## AuIn2Y in No. 139
r2SCAN results
enthalpy of formation: -0.6 eV/atom

## Hg3Te4Tl2 in No. 15
r²SCAN+rVV10 results
enthalpy of formation: -0.2 eV/atom

## AgCdCuGeSe4 in No. 82
r2SCAN results
enthalpy of formation: -0.4 eV/atom

## Mg2Ni2Ge in C2/c
r2SCAN results
enthalpy of formation: -0.3 eV/atom

## Ag2Au3 in No. 83
r²SCAN+rVV10 results
enthalpy of formation: -0.1 eV/atom

## Ag3InZn in No. 2
r2SCAN results
enthalpy of formation: 0.0 eV/atom

## BRuSr in No. 129
vdW-DF3-opt2 results
enthalpy of formation: -0.3 eV/atom

## FeSi2 in No. 225
r2SCAN results
enthalpy of formation: -0.1 eV/atom
experiment: FeSi2 (Cmce): formation enthalpy = -18.6 kcal/mol (298 K)

## Ba2GeIn7 in No. 99
r2SCAN results
enthalpy of formation: -0.5 eV/atom

## Cd4Y in No. 74
r²SCAN+rVV10 results
enthalpy of formation: -0.3 eV/atom

## SnTe in No. 63
r²SCAN+rVV10 results
enthalpy of formation: -0.3 eV/atom
experiment: SnTe (Fm-3m): formation enthalpy = -14.5 kcal/mol (298 K)

## AlFe3 in No. 225
r2SCAN results
enthalpy of formation: -0.1 eV/atom
experiment: formation enthalpy = -78 kJ/mol (assessed experimental data)

## FOTi in No. 123
rev-vdW-DF2 results
enthalpy of formation: -3.3 eV/atom

## N3OZr4 in No. 65
optB86b-vdW results
enthalpy of formation: -2.1 eV/atom

## Pd9Sn2Ta in No. 123
r2SCAN results
enthalpy of formation: -0.5 eV/atom

## Co2NV4 in No. 227
r2SCAN results
enthalpy of formation: -0.6 eV/atom

## BeCaP4Sn2 in No. 82
B3LYP results
enthalpy of formation: -0.4 eV/atom

## Ba2ZnTeO6 in Fm-3m
r²SCANh results
enthalpy of formation: -2.2 eV/atom

## Cd3S4Zn in No. 215
r2SCAN results
enthalpy of formation: -0.8 eV/atom

## Hf2Mn3Ta in No. 164
PBEsol results
enthalpy of formation: -0.1 eV/atom

## Hf2Bi in I4/mmm
r²SCAN+rVV10 results
enthalpy of formation: -0.2 eV/atom

## SnZr8 in No. 139
r2SCAN results
enthalpy of formation: -0.2 eV/atom

## In3SbTe2 in No. 71
r²SCAN+rVV10 results
enthalpy of formation: -0.3 eV/atom

## Ir3Zn5 in No. 38
r2SCAN results
enthalpy of formation: -0.2 eV/atom

## Al2Ir3Ti in No. 123
r2SCAN results
enthalpy of formation: -1.0 eV/atom

## Bi3Ni2 in No. 194
r2SCAN results
enthalpy of formation: 0.0 eV/atom

## ZrOTe in P4/nmm
r²SCAN+rVV10 results
enthalpy of formation: -2.4 eV/atom

## ZnBe3O4 in I-42m
r2SCAN results
enthalpy of formation: -2.6 eV/atom

## PbSnTeSe in R3m
HSE06+D3 results
enthalpy of formation: -0.4 eV/atom

## S4SeTe2Y4 in No. 12
r²SCAN+rVV10 results
enthalpy of formation: -2.1 eV/atom

## TiSi2O6 in P42/mnm
r2SCAN results
enthalpy of formation: -3.0 eV/atom

## BaY2PtO5 in P4/mbm
r2SCAN results
enthalpy of formation: -3.0 eV/atom